Calculated properties

With MACE-MPA-0 (machine-learned potential), we obtain for AlAsO4 (aluminium arsenate) (I-4, tetragonal) (lattice fixed to that of AlPO4) a bulk modulus of 24 GPa. Experimentally, unstrained AlAsO4 (trigonal, P3121) has a bulk modulus of 36 GPa. Calculations on Cd5S2SeTe2 (R3m, rhombohedral) with Stillinger-Weber (force field) yield a bulk modulus of 49 GPa. With HSEsol, we obtain for NaLiCuPS4 (I-4) a bulk modulus of 43 GPa. Calculations on In2S3 (indium sulphide) (C2/m, monoclinic) with r²SCAN yield a bulk modulus of 49 GPa. In experiments on In2S3 (I41/amd), the bulk modulus is 63 GPa (powder, high-pressure X-ray diffraction).